First-principles data

formula, space group, system, functional, remark, result, observed
α-alane (AlH₃), -, P = 1.5 GPa, DFT (LDA), -, bulk modulus 49 GPa, "AlH3 (R-3c): bulk modulus 45.3 GPa (powder, synchrotron X-ray diffraction in a diamond anvil cell to about 50 GPa)"
delafossite CuScO2, R-3m, -, DFT-PBEsol, -, volume 12.5 Å³ per atom, volume 12.75 Å³/atom (diffraction)
tetragonal InGa₂N₃, "I4̄m2, no. 119", -, AM05, -, volume 12.9 Å³ per atom, -
tetragonal TiTaAl₂, "P4/mmm, no. 123", -, PBEsol+SOC, -, density of states within about 0.2 eV of the Fermi level 0.661 states/eV per atom; mean Fermi velocity 3.966 10⁵ m/s, -
matlockite PbFCl, -, -, PET-OMAD-S (machine-learned potential), without LO-TO splitting, highest zone-center phonon 281 cm⁻¹, -
trigonal ordered Sc₀.₂₅Al₀.₇₅N, "P3m1, no. 156", -, DFT-r2SCAN, -, volume 11.4 Å³ per atom, -
Mo, Im-3m, at 5 GPa, DFT-PBEsol, -, volume 15.0 Å³ per atom, Mo (Im-3m) at ambient pressure: volume 15.58 Å³/atom (diffraction)
GaAl2P2As, P3m1, +3% biaxial strain in the (0001) plane, PBE0, -, computed band gap 2.48 eV, -
LaScO3, P-6m2, at 1.5 GPa, DFT-PBEsol, -, change in volume -1.270 %, -
cubic ordered LiI₀.₁₂₅Cl₀.₈₇₅, "Fm3̄m, no. 225", -, SevenNet-0 (machine-learned potential), -, formation energy -1.77 eV per atom, -
antifluorite Na2Se, Fm-3m, "+3% biaxial strain in the (001) plane, other dimensions held", r2SCAN+D3(BJ), -, "energy relative to the unstrained cell 8.303 meV/atom; mean in-plane stress, positive in tension 1.806 GPa", -
rhombohedral CaCN₂, "R3̄m, no. 166", -, TPSS, -, electron effective mass 0.62 electron masses, -
tetragonal Cu₂RhPt, "I4/mmm, no. 139", -, SevenNet-l3i5 (machine-learned potential), doubtful: it relaxed to a cell whose proportions differ from the given one's by over 8%, bulk modulus 173 GPa, -
cubic TaRuSb, "F4̄3m, no. 216", -, DFT-PBEsol, -, computed smallest direct gap 1.813 eV, -
trigonal ScInGaN₃, "P3m1, no. 156", -, DFT (LDA), -, formation energy -0.86 eV per atom, -
Cu2O, Pn-3m, "+1.5% uniaxial strain along [001], other dimensions held", PBE+D3(BJ), without LO-TO splitting, highest zone-center phonon 629 cm⁻¹, "unstrained Cu2O (cuprite, Pn-3m): highest zone-centre phonon 605 cm⁻¹ (single crystal, infrared reflectance with Kramers-Kronig transformation)"
AgIn3, P-6m2, -, DFT-r2SCAN, -, computed band gap 0.00 eV, -
epsilon-HfH2, I4/mmm, -, RPBE, -, density of states within about 0.2 eV of the Fermi level 0.192 states/eV per atom; mean Fermi velocity 4.584 10⁵ m/s, -
cubic ZnS, -, P = 10 GPa, GW (G0W0@PBE), -, computed smallest direct gap 3.842 eV, "ZnS (cubic, F-43m) at ambient pressure: band gap 3.8 eV (single crystal)"
tetragonal Li₂CaGeO₄, "I4̄2m, no. 121", "+4.5% biaxial strain parallel to (001), zero out-of-plane strain", PET-OMat-S (machine-learned potential), -, "energy relative to the unstrained cell 30.56 meV/atom; mean in-plane stress, positive in tension 8.639 GPa", -
cassiterite (SnO₂), -, P = 6 GPa, DFT-PBE, -, computed smallest direct gap 1.288 eV, "SnO2 (rutile, P42/mnm) at ambient pressure: band gap 3.7 eV"
B1 RbF, -, P = 1 GPa, HSE06@PBE, -, computed smallest direct gap 8.148 eV, "RbF (cubic NaCl, Fm-3m) at ambient pressure: band gap 10.0 eV"
cubic NbC, -, -, DFT-PBEsol, -, "density of states within about 0.2 eV of the Fermi level 0.361 states/eV per atom; mean Fermi velocity 8.190 10⁵ m/s; Drude plasma energy (mean over directions) 7.569 eV; resistivity times mean free path, ρλ (mean over directions) 7.098 10⁻¹⁶ Ω m²", -
cubic ordered AlAs₀.₂₅P₀.₇₅, "P4̄3m, no. 215", -, DFT (LDA), -, longitudinal speed of sound in a polycrystal 7.285 km/s; transverse speed of sound in a polycrystal 4.064 km/s; elastic Debye temperature 491.4 K, -